DFT results

Compound	Symmetry	Method	Shear modulus G [GPa]	Tensile modulus [GPa]	Poisson's ratio	Density [g/cm³]	Bulk modulus of elasticity [GPa]	Universal elastic anisotropy (A$_U$)	lab value
In$_2$S$_3$	C2/m, #12	r2SCAN	30.6	75.8	0.24	4.66	48.3	0.17	In2S3 (I41/amd): density 4.63 g/cm³, bulk modulus 57 GPa (powder, 300 K, synchrotron X-ray diffraction in a diamond anvil cell)
VMo$_5$B$_4$	P4/m, #83	r2SCAN	198	491	0.24	8.61	311	0.04	-
Rb$_3$AuPb$_4$	Pmmn, #59	r2SCAN	7.1	18.2	0.29	6.41	13.4	1.3	-
AsP	P2$_1$/m, #11	r²SCAN+rVV10	22.4	53.0	0.18	3.74	11.1	11	-
BaRuIrAs$_2$	I$\bar{4}$m2, #119	r2SCAN	45.8	118	0.28	8.94	86.8	1.3	-
U2Co21B6	Fm-3m	r2SCAN	87.8	234	0.33	10	235	0.00	-
Ni9Ge2Si	P4/mmm	r2SCAN	104	271	0.30	8.98	223	0.33	-
SrBi(BO$_3$)$_2$	C2/c, #15	r2SCAN	34.6	91.9	0.33	5.19	84.5	2.1	-
C$_{16}$H$_{12}$CdN$_2$O$_8$	P2/c, #13	r²SCAN+rVV10	7.3	19.5	0.33	1.92	12.3	5.8	-
Sc$_2$Rh$_4$ZnIn	R$\bar{3}$m, #166	r2SCAN	72.6	190	0.31	9.08	166	0.09	-
WCo$_7$	Fm$\bar{3}$m, #225	r2SCAN	88.2	235	0.33	11.1	237	3.1	-
RhPdB	Fdd2, #43	r2SCAN	65.7	180	0.37	10.1	236	1.8	-
BiSc4Te3	Cmmm	r²SCAN+rVV10	35.7	91.3	0.28	6.27	68.4	2.1	-
AgCu$_2$TaSe$_4$	P$\bar{4}$2m, #111	r²SCAN+rVV10	18.3	46.6	0.27	6.28	34.2	0.94	-
Sc2MnC2	C2/m	r2SCAN	83.4	202	0.21	4.11	117	0.25	-
Ta$_5$Nb$_2$Ni$_6$	R$\bar{3}$m, #166	r2SCAN	103	267	0.30	12.9	226	0.11	-